DFT results

| crystal | space group | system | method | calculated VBM–CBM gap [eV] | experiment |
|---|---|---|---|---|---|
| Ag$_{2}$GeS$_{3}$ | Cm | - | WC | 0.00 | Ag2GeS3 (Cmc21): band gap = 2.04 eV (powder, UV-vis diffuse reflectance) |
| lanthanum stannate | Fd$\bar{3}$m | uniaxially strained by -3% along [110] | DFT-r2SCAN | 3.57 | unstrained La2Sn2O7 (cubic, Fd-3m): optical gap = 3.93 eV (hydrothermal powder, 13 nm crystallites, from absorption edge, UV-vis diffuse reflectance) |
| ordered Cs$_{0.5}$K$_{0.5}$IO$_{3}$ | Pm | biaxially strained by -0.75% in the (001) plane | DFT-r2SCAN | 3.06 | - |
| magnesium metagermanate | P2$_{1}$/m | - | HSE06+D3 | 5.21 | MgGeO3 (Pbca): optical gap = 5.68 eV (polycrystal, 295 K, diffuse reflectance) |
| RuCo2Ni | Cm | +4.5% biaxial strain in the (010) plane | DFT-PBEsol | 0.00 | - |
| AlCuPt$_{2}$ | P4/mmm | - | DFT-HSE06 | 0.00 | - |
| wurtzite-stannite HgCu$_{2}$GeS$_{4}$ | Pmn2$_{1}$ | biaxially strained by +2.25% in the (010) plane | DFT-HSE06 | 1.15 | unstrained HgCu2GeS4 (high-temperature orthorhombic, Pmn21): band gap = 1.6 eV |
| Au3Cd | I4/mmm | - | DFT-HSE06 | 0.00 | - |